Computed values

[GGA-PBEsol] AuNTi₃ [Cmcm]: formation energy = -1.10 eV/atom
[GGA-PBE] Ag₂MgSn [I4/mmm]: volume = 20.2 Å³/atom
[r²SCAN] CoMg₄O₅ [I4/m]: calculated least direct gap = 1.55 eV
[r²SCAN] TlMn3Te4 [P63/mmc]: magnetic moment = 0.53 μB/atom
[r2SCAN+rVV10] PbSe [I4/m]: magnetic moment = 0.00 μB/atom
[r²SCAN] BaGe₂ [Cmmm]: volume = 28.4 Å³/atom [measured: BaGe2 (I41/amd): volume = 27.76 Å³/atom (diffraction)]
[r²SCAN] F₂Na₂O₂Pt [Pbam]: volume = 11.9 Å³/atom
[r2SCAN+rVV10] As₂BaFe₂ [I4/mmm]: density = 6.27 g/cm³, energy above competing phases = -88 meV/atom, cohesive energy = 4.33 eV/atom
[r²SCAN] Hg₂Y [I4/mmm]: magnetic moment = 0.08 μB/atom
[r²SCAN] AuS₂V [R3m]: bulk modulus = 77 GPa
[HSEsol] Ba₂IP [R3̄m]: formation energy = -1.63 eV/atom
[r2SCAN+U] Co₂Li₃O₁₁P₃ [P1]: volume = 12.0 Å³/atom
[r²SCAN] BaO₃Pt [Pnma]: magnetic moment = 0.00 μB/atom
[r²SCAN] Bi₂MgMnTi₄ [I4/mcm]: density = 7.42 g/cm³, energy above competing phases = 143 meV/atom, cohesive energy = 3.65 eV/atom, states at Fermi level = 0.96 per eV per atom
[r²SCAN] CsErH₂O₃ [Cmc2₁] (remark: 4f levels left out): calculated band gap = 4.21 eV
[r²SCAN] S₄V₃ [P6₃/m]: magnetic moment = 0.00 μB/atom
[r²SCAN] Ba₂Ga₂Li₃Pt₁₂ [C2/m], non-spin-polarized: formation energy = -0.60 eV/atom
[r2SCAN+U] RbKMnAl4O9 [Cm]: formation energy = -2.87 eV/atom
[r2SCAN+rVV10] LiS₂Tb [R3̄m] (remark: 4f moments left out): magnetic moment = 0.00 μB/atom
[GGA-PBE] LiMnN [F4̄3m]: calculated least direct gap = 0.72 eV
[GGA-PBE] CoRhTi₆ [Pm3̄]: formation energy = -0.28 eV/atom
[r2SCAN+U fit to orders, Monte Carlo] Co₂O₅Rb₃ [C2/m], transition: Néel: Néel temperature by the fit to orders = 390 K
[r²SCAN] TeO2 [Pnma]: magnetic moment = 0.00 μB/atom
[r²SCAN] K3Au2O4 [Cmcm]: formation energy = -0.96 eV/atom